Simulation summary

- 3C-SiC, [001] axis strained uniaxially by +1%: DFT-PBEsol mean atomic volume 10 A^3/atom; vs experiment: unstrained SiC (F-43m): volume 10.35 Å³/atom (diffraction)
- δ-TiN, [111] axis strained uniaxially by -1%: DFT-PBEsol mean density of states in a window of roughly ±0.2 eV centred on EF 0.402 states/eV per atom, average band velocity magnitude at EF 7.312 10⁵ m/s, free-carrier plasma energy averaged over all directions 7.966 eV, Drude plasma frequency for light polarized in the basal plane 7.934 eV, unscreened plasma frequency along c 8.031 eV, product of resistivity and electron mean free path, averaged over directions 5.895 10⁻¹⁶ Ω m²; vs experiment: unstrained TiN (Fm-3m): plasma energy 7 eV